Calculated properties

- Pt6Cu2Zn in Fmmm: DFT (r2SCAN) elastic Debye temperature 279.4 K
- WVTe4 in Cm: DFT (LDA) (remark: doubtful: it includes the strain energy of another functional's geometry) energy of formation -0.15 eV/atom
- Sc2Mn4SiGeC2 in Amm2, +6.75% shear strain between [100] and [001]: PBEsol+DMFT largest lasting moment of a d shell in the paramagnet 1.173 μB, largest instantaneous moment of a d shell 2.230 μB, mass enhancement of the quasiparticles 2.346
- C12H12Br2Cl2CuN2 in P-1: DFT (LDA) largest spin moment on one atom 0.000 μB
- YSc2Ga3N6 in Cm: DFT (PBEsol) density 5.894 g/cm³, mean distance to the nearest neighbour 2.108 Å, lattice constant a 16.14 Å, lattice constant b 3.110 Å, lattice constant c 5.536 Å, β of the conventional cell 106.9 °
- Fe5Pt3 in I-4m2: DFT (r2SCAN) density of states within about 0.2 eV of the Fermi level 0.615 states/eV per atom, spin polarisation near the Fermi level -59.40 %, largest spin moment on one atom 3.255 μB
- CaRhO6Br in P312, on the lattice of SrRhO6Br: DFT (PBEsol) bulk modulus 73 GPa
- La2Co4GeSb3 in P-4m2: DFT (LDA) (remark: doubtful: it includes the strain energy of another functional's geometry) energy of formation -0.55 eV/atom
- CrMn3P4 in Pm: DFT (PBEsol) lattice constant a 5.239 Å, lattice constant b 2.957 Å, lattice constant c 5.868 Å, density 6.224 g/cm³, mean distance to the nearest neighbour 2.258 Å, β of the conventional cell 90.05 °
- Ba2BiVN4 in P4mm, at 4 GPa: DFT (r2SCAN) volume 17.3 Å³/atom
- Co2Ag3Cu2 in C2/m: MACE-MPA-0 (machine-learned potential) lowest optical phonon at the zone centre (negative if imaginary) 93.92 cm⁻¹
- SrAlB2O6 in R-3: DFT (r2SCAN) volume 10.8 Å³/atom
- C7H4F2Se in P21/m: rVV10 volume 13.3 Å³/atom
- Na2PtC6N6 in P-31m, +0.5% biaxial strain in the (0001) plane: DFT (PBEsol) mean electron mass 3.01 m_e
- moschelite (mercury(I) iodide), at 0.5 GPa: r²SCAN+D3(BJ) theoretical smallest direct gap 2.113 eV
- carbon dioxide (CO2) in Pbcn: vdW-DF3-opt2 (remark: without LO-TO splitting) top optical phonon 2344 cm-1; vs experiment: CO2 (alpha-CO2 (cubic), Pa-3): highest zone-centre phonon = 2344 cm⁻¹ (film, 65 K, infrared transmission spectroscopy)
- C26H17F2NO4 in P-1, at 2 GPa: HSE06+D3(BJ) (remark: doubtful: the cell isn't fully relaxed) theoretical band gap 3.76 eV
- YNiCuZn in R3m, +1% uniaxial strain along [11-20]: optB88-vdW density of states within about 0.2 eV of the Fermi level 0.568 states/eV per atom, mean Fermi velocity 5.103 10⁵ m/s
- Sc2SeTe2 in R-3m: rVV10 theoretical smallest direct gap 0.950 eV
- Rb2Sn2AsBi in P3m1: SevenNet-l3i5 (machine-learned potential) elastic constant C44 7.14 GPa, Poisson's ratio (Hill average) 0.310, longitudinal speed of sound in a polycrystal 2.257 km/s, transverse speed of sound in a polycrystal 1.185 km/s, elastic Debye temperature 116.7 K
- Fe2Co2Pt4Ni5 in Cm: DFT (PBEsol) density of states within about 0.4 eV of the Fermi level 1.095 states/eV per atom, spin polarisation near the Fermi level -50.27 %, largest spin moment on one atom 2.889 μB
- Ag3Mn3VS8 in R-3m, +1.5% biaxial strain in the (0001) plane: HISS volume 19.1 Å³/atom
- C10H6B2F4N4 in C2/m, at 4 GPa: rVV10 lowest optical phonon at the zone centre (negative if imaginary) 96.20 cm⁻¹
- Sr2Bi2O7 in C2/m: DFT (PBEsol) volume 19.4 Å³/atom